{"compound": "Y2InGaAl3N7", "space_group": "Cm", "method": "HSE06", "volume [Å³/atom]": 13.1}
{"compound": "RuNiAl2", "space_group": "P4/mmm", "method": "r2SCAN", "volume [Å³/atom]": 12.5}
{"compound": "La6Pt4NiAuIn6", "space_group": "P-62m", "method": "r²SCAN+rVV10", "volume [Å³/atom]": 23.6}
{"compound": "Sb2S3", "space_group": "P-1", "observed": "Sb2S3 (Pnma): volume 24.37 Å³/atom (diffraction)", "method": "rVV10", "volume [Å³/atom]": 28.6}
{"compound": "MoAlO4", "space_group": "Cmmm", "method": "PBEsol", "volume [Å³/atom]": 9.8}
{"compound": "Bi2STeCl2", "space_group": "Cm", "method": "PET-OMAD-S+D3(BJ) (machine-learned potential)", "volume [Å³/atom]": 28.0}
{"compound": "MgHf5Ir6", "space_group": "Immm", "method": "r2SCAN", "volume [Å³/atom]": 17.0}
{"compound": "AlBN2", "space_group": "Pc", "method": "r2SCAN", "volume [Å³/atom]": 9.0}
{"compound": "La2NiAgZn", "space_group": "P21/m", "method": "PBEsol", "volume [Å³/atom]": 22.5}
{"compound": "Hf2CuZn6", "space_group": "P-3m1", "method": "PBEsol", "volume [Å³/atom]": 15.1}
{"compound": "Sb2STe2", "space_group": "P2/m", "method": "rev-vdW-DF2", "volume [Å³/atom]": 30.3}
{"compound": "SrRuSi2", "space_group": "P2_1/m", "method": "PET-OMAD-S (machine-learned potential)", "volume [Å³/atom]": 18.8}